Calculated properties

HfWN2 (P-6), +2.25% biaxial strain in the (0001) plane
functional: DFT-r2SCAN
atomic volume: 11.9 A^3/atom

orthorhombic KYPt2Bi2 (Pmm2, orthorhombic)
functional: PET-MAD-S 1.6 (machine-learned potential)
atomic volume: 26.8 A^3/atom

tetragonal NbZrGe2O8 (I-4m2, tetragonal)
functional: DFT-PBE
atomic volume: 12.0 A^3/atom

trigonal HgCdSe2 (P3m1, trigonal)
functional: Stillinger-Weber (force field)
atomic volume: 27.9 A^3/atom

γ-Si3N4, biaxially strained by +1.6% in the (110) plane
functional: DFT-r2SCAN
atomic volume: 8.5 A^3/atom
measured: unstrained Si3N4 (P63/m): volume = 10.40 Å³/atom (295 K, diffraction)

GaP (R-3m)
functional: GFN1-xTB (tight binding)
atomic volume: 23.6 A^3/atom
measured: GaP (F-43m): volume = 20.24 Å³/atom (diffraction)

PtCuAl (Fmmm)
functional: SCAN
atomic volume: 15.4 A^3/atom

cubic AuSn2 (Fm-3m, cubic)
functional: rSCAN
atomic volume: 25.5 A^3/atom
measured: AuSn2 (Pbca): volume = 23.72 Å³/atom (diffraction)

cubic SnGe (F-43m, cubic)
functional: DFT-r2SCAN
atomic volume: 28.8 A^3/atom

monoclinic Ag3In3Bi2 (Pm, monoclinic), biaxially strained by -1% in the (001) plane
functional: DFT-PBEsol
atomic volume: 23.7 A^3/atom

GaScAl2O6 (R3)
functional: DFT-PBEsol
atomic volume: 9.6 A^3/atom

rhombohedral BaTiO3
functional: MACE-MPA-0 (machine-learned potential)
atomic volume: 13.5 A^3/atom
measured: volume = 12.83 Å³/atom (diffraction)

rhombohedral Zr3Te2S (R32, rhombohedral)
functional: BLYP
atomic volume: 23.6 A^3/atom

C15 ZrMn2 (Fd-3m), spins alternating (001) planes
functional: DFT-PBE
atomic volume: 14.6 A^3/atom

cubic Cs2AgLaCl6 (Fm-3m, cubic)
functional: DFT-PBE
atomic volume: 34.1 A^3/atom

monoclinic VOF (P21/c, monoclinic)
functional: CHGNet 0.3.0 (machine-learned potential)
atomic volume: 10.8 A^3/atom

orthorhombic Bi2CrO5 (Cmc21, orthorhombic)
functional: PBE+U
atomic volume: 15.2 A^3/atom

trigonal AuNiPdSn (P3m1, trigonal)
functional: DFT-PBEsol
atomic volume: 16.5 A^3/atom

CuCo3 (R-3m)
functional: PET-OMat-S (machine-learned potential)
atomic volume: 11.1 A^3/atom

rhombohedral In3AlN4 (R3m, rhombohedral)
functional: GFN1-xTB (tight binding)
atomic volume: 16.1 A^3/atom

orthorhombic Nb3CrN4 (Imm2, orthorhombic), at a pressure of 3 GPa
functional: PET-MAD-S 1.6 (machine-learned potential)
atomic volume: 10.1 A^3/atom

face-centered cubic Pd
functional: DFT-r2SCAN
atomic volume: 15.1 A^3/atom
measured: volume = 14.75 Å³/atom (diffraction)

rocksalt ZnTe (Fm-3m, cubic)
functional: DFT-PBE
atomic volume: 24.0 A^3/atom
measured: ZnTe (F-43m): volume = 28.22 Å³/atom (diffraction)

trigonal Na6VMn2F18 (P-3m1, trigonal)
functional: PBE+U
atomic volume: 13.8 A^3/atom

hexagonal BN (P63/mmc, hexagonal), initial structure: NiAs type
functional: GFN1-xTB (tight binding)
atomic volume: 5.6 A^3/atom
measured: BN (F-43m): volume = 5.91 Å³/atom (diffraction)

cubic SnSiO4 (F-43m, cubic)
functional: DFT-PBE
atomic volume: 23.3 A^3/atom

AgInCr4Se8 (F-43m)
functional: MACE-MPA-0 (machine-learned potential)
atomic volume: 22.7 A^3/atom

orthorhombic AuGaSeTe (I212121, orthorhombic)
functional: DFT (LDA)
atomic volume: 26.1 A^3/atom

wurtzite GaSb (P63mc, hexagonal), ε_[11-20] = -0.5%, uniaxial
functional: SevenNet-0 (machine-learned potential)
atomic volume: 30.0 A^3/atom

tetragonal LuCdAlC2 (P-4m2, tetragonal)
functional: PET-OMAD-S (machine-learned potential)
atomic volume: 15.7 A^3/atom

bcc Nb
functional: DFT-r2SCAN
atomic volume: 18.3 A^3/atom
measured: volume = 17.98 Å³/atom (diffraction)

tetragonal NbSi3C4 (P-4m2, tetragonal)
functional: DFT-PBEsol
atomic volume: 11.3 A^3/atom